Computed values

MnNbO4 [I41md] by r²SCAN+rVV10 → crystal density 5.31 g/cm³, cohesive energy E_c 6.20 eV atom⁻¹ [lab value: MnNbO4 (rutile, P42/mnm): density = 5.02 g/cm³ (293 K, pycnometry)]
LiPdTl2 [Fm-3m, cubic] by DFT (r2SCAN) → cell volume per atom 19 Å^3/atom
AgTaO3 [R-3c, rhombohedral] by G0W0@r²SCAN (with r²SCAN's spin-orbit coupling added) → calculated smallest direct gap from G0W0 with spin-orbit coupling 3.63 eV, calculated ΔE_g (direct minus fundamental, SOC-corrected G0W0) 0.04 eV
V2FeH2 [I4/mmm, tetragonal] by DFT (r2SCAN) → cell volume per atom 9 Å^3/atom
ThP2S6 [P4_2/m, tetragonal] by hybrid DFT (HSE06) → calculated bandgap 3.5 eV
CaSn3 [Pm-3m, cubic] by DFT (PBEsol) → e-ph-limited resistivity at room temperature, minimised over current direction 17.37 micro-ohm cm, ratio of the resistivity along the least conductive direction to that along the most conductive 1.00, electron-phonon resistivity at 77 K in the Ziman approximation 3.63 micro-ohm cm, temperature coefficient of resistivity (TCR) due to electron-phonon scattering at room temperature 0.344 % per K, Drude scattering time τ at room temperature 11.2 fs, plasma frequency (PBEsol) 5.01 eV
Sr2AgBiS4 [Cmmm] by DFT (r2SCAN) → net spin moment 0.0 μ_B/atom
CsLiMoO4 [Cm, monoclinic] by r²SCAN, of the electrons alone, at long wavelengths → birefringence δ 0.009, RI 1.610
PbO [Pbcm, orthorhombic] by DFT (r2SCAN) → m*_DOS,e 1.191 m0, electron effective mass in the lightest direction 0.326 m0, effective electron mass m_n* in the direction of largest mass 0.584 m0, interband spacing to the next-higher band at the electron band edge 0.01 eV, density of states effective mass of holes m_dh 3.39 m0, minimum eigenvalue of the hole effective-mass tensor 1.155 m0
Li2BaSrBi2 [P-3m1, trigonal] by r²SCAN+rVV10 → cell volume per atom 31 Å^3/atom
Bi2HgSe2Cl4 [C2/m, monoclinic] by DFT (r2SCAN) → formation energy -0.8 eV atom⁻¹
Tl2Te3 [C2/c, monoclinic] by r²SCAN+rVV10 → calculated bandgap 0.7 eV [lab value: band gap = 0.7 eV (single crystal, conductivity and Hall effect)]
ThUBe26 [F432, cubic] by DFT (r2SCAN) → crystal density 4.29 g/cm³, decomposition energy (negative if stable) 1 meV/atom, cohesive energy E_c 4.08 eV atom⁻¹, density of states at the Fermi energy 0.22 per eV per atom
Se5S [P2/c, monoclinic] by rev-vdW-DF2 → cell volume per atom 25 Å^3/atom
CsPd3HgS2 [R-3m, rhombohedral] by phonons alone in PBEsol, at 300 K → electron MFP at room temperature 27.1 nm
Pb2SnCl6 [Pnma] by r²SCAN+rVV10 → formation energy -1.4 eV atom⁻¹